Calculated properties

Calculations on LuPt2Al [Fm-3m, No. 225] with HSE12s (remark: without LO-TO splitting) yield an ω_max(Γ) of 206 cm-1.

With SevenNet-0 (machine-learned potential), we obtain for CsNa3S2 [P-4m2] (remark: without LO-TO splitting) an ω_max(Γ) of 194 cm-1.

With SevenNet-0 (machine-learned potential), we obtain for Mo2WIr3AlGe2 [Pm, No. 6] (remark: without LO-TO splitting) an ω_max(Γ) of 377 cm-1.

Calculations on CoAgAl2 [Fm-3m, No. 225] with EAM (force field) (remark: without LO-TO splitting) yield an ω_max(Γ) of 218 cm-1.

Calculations on Au2Ag2SnBi [Cmcm, No. 63] with PET-OMat-S (machine-learned potential) (remark: without LO-TO splitting) yield an ω_max(Γ) of 150 cm-1.

Calculations on NaInSe2 [R-3m, No. 166] with DFT-PBEsol (remark: without LO-TO splitting) yield an ω_max(Γ) of 201 cm-1.

With DFT-PBEsol, we obtain for TaCo2B4 [Immm, No. 71] (remark: without LO-TO splitting) an ω_max(Γ) of 823 cm-1.

With MACE-MPA-0 (machine-learned potential), we obtain for Cu2HgSiSe4 [I-42m, No. 121] (remark: without LO-TO splitting) an ω_max(Γ) of 365 cm-1.

Calculations on CdZn2Se2Te [P3m1, No. 156] with SevenNet-l3i5 (machine-learned potential) (remark: without LO-TO splitting) yield an ω_max(Γ) of 207 cm-1.

With SevenNet-l3i5 (machine-learned potential), we obtain for PbZnSTe [I-4m2, No. 119] (remark: without LO-TO splitting) an ω_max(Γ) of 250 cm-1.

With DFT-PBEsol, we obtain for Rh5Mn [P-3m1, No. 164] (remark: without LO-TO splitting) an ω_max(Γ) of 292 cm-1.

With DFT-PBEsol, we obtain for Ti2IrSi2 [P4/mbm, No. 127] (remark: without LO-TO splitting) an ω_max(Γ) of 485 cm-1.

With EAM (force field), we obtain for TiPdNi4 [F-43m, No. 216] (remark: without LO-TO splitting) an ω_max(Γ) of 411 cm-1.

Measurements on unstrained Mg2Si (Fm-3m) find a highest zone-centre phonon of 266.9 cm⁻¹ (300 K, infrared-active TO mode). Calculations on Mg2Si [Fm-3m, No. 225] (+0.8% [111] uniaxial strain) with DFT (r2SCAN) (remark: without LO-TO splitting) yield an ω_max(Γ) of 287 cm-1.

In the lab, MnTe2 (Pa-3) shows a highest zone-centre phonon of 183 cm⁻¹ (single crystal, polarised Raman scattering). With rev-vdW-DF2, we obtain for 1T-MnTe2 (remark: without LO-TO splitting) an ω_max(Γ) of 236 cm-1.

With DFT-PBEsol, we obtain for RbFeF6 [R-3, No. 148] (remark: without LO-TO splitting) an ω_max(Γ) of 671 cm-1.